PBEsol+D3 gives a MgGeN₂(112̄0) slab (#156) (9.6 Å thick film) a VBM depth below vacuum of 4.65 eV. LDA predicts that a Cu₂As(001) slab (#129) (17.8 Å thick film) (remark: doubtful: it includes the strain energy of another functional's geometry) has an E_surf of 1.01 J/m². PBEsol gives the (101) surface of Ce2BiO2 (I4/mmm) (7.6 Å film) a magnetic moment per atom of 0.24 Bohr magnetons per atom. MACE-MPA-0 (machine-learned potential) predicts that an In₂GaAsSb₂(010) slab (#44) (13.3 Å thick film) has an E_surf of 0.38 J/m². PBEsol gives an α-Fe(110) slab (22.0 Å thick film) a theoretical band gap Eg of 0.00 eV. Experiment gives bulk Fe (Im-3m) a band gap of 0 eV (a metal, no gap). PBE predicts that a neutral hafnium-site vacancy (site 1 of 2) in Hf₂GeSiO₈ (#82) (24-site supercell) has a mean outward relaxation of the nearest neighbours around the defect of 0.202 Å and a max. displacement of host atoms of 0.462 Å. LDA predicts that HfZrTi₂Si₈ (#8) has a density of states within about 0.4 eV of the Fermi energy of 0.296 states/eV per atom. PBEsol gives a LaYO₃(112̄0) slab (#156) (7.6 Å thick film) a VBM depth below vacuum of 4.24 eV.